DFT results

With CHGNet 0.3.0 (machine-learned potential), we obtain for tetragonal Ni3Fe [I4/mmm, No. 139] (under biaxial strain of +2.4% in the (001) plane) a V/N of 11.1 Å^3/atom. As measured, unstrained Ni3Fe (Pm-3m) has a volume of 11.14 Å³/atom (diffraction).

Calculations on TaNbCN [P3m1] with GGA-PBEsol (remark: without LO-TO splitting) yield a top zone-centre optical mode of 688 cm^-1.

With GLLB-SC, we obtain for HgPtF6 [R-3m] a me* of 1.08 m₀.

Calculations on tetragonal Si2CGe [P-4m2, No. 115] with r²SCAN yield a density of states within about 0.2 eV of the Fermi energy of 0.109 states/eV per atom.

Calculations on monoclinic NaInW2O8 [P2/c, No. 13] (ordered, space group P2/c, 100% unlike pairs) with r²SCAN yield a ΔEf of -2.26 eV per atom.

Calculations on orthorhombic Fe2CoPd [Amm2, No. 38] (at the lattice parameters of Fe2CoNi) with GGA-PBEsol yield a net spin moment of 1.82 Bohr magnetons per atom.

Calculations on orthorhombic GaB5N4P2 [Amm2, No. 38] with r²SCAN+D3(BJ) yield a ρ of 2.757 g/cm³, a ⟨dNN⟩ of 1.562 Å, a lattice parameter a of 6.036 Å, a unit cell dimension b of 2.787 Å, a unit cell dimension c of 17.31 Å and an average distance from the Ga site to its 2 nearest neighbors of 1.776 Å.

With r²SCAN+D3(BJ), we obtain for orthorhombic BaCl2 [Pnma, No. 62] a V/N of 29.1 Å^3/atom. Experiment gives it a volume of 29.24 Å³/atom (diffraction).